DFT results

At the PBEsol level, hexagonal-diamond germanium [P6_3/mmc] (1.5 GPa) (remark: without LO-TO splitting) shows a highest optical phonon frequency at Γ of 293 1/cm. Experiment gives Ge (4-layer polytype, P63/mmc) at ambient pressure a highest zone-centre phonon of 299 cm⁻¹ (powder, Raman).

According to PET-MAD-S 1.6 (machine-learned potential), ordered Nb0.25Ta0.75 [P4/mmm] (remark: without LO-TO splitting) has a highest optical phonon frequency at Γ of 176 1/cm.

At the PET-OMAD-S (machine-learned potential) level, KNbS2 (potassium niobium sulfide) [P6_3/mmc] (remark: without LO-TO splitting) shows a highest optical phonon frequency at Γ of 396 1/cm.

At the MACE-MPA-0 (machine-learned potential) level, anti-CdI2-type silver subfluoride (+2% strain along [1-100], no Poisson relaxation) (remark: without LO-TO splitting) shows a highest optical phonon frequency at Γ of 235 1/cm.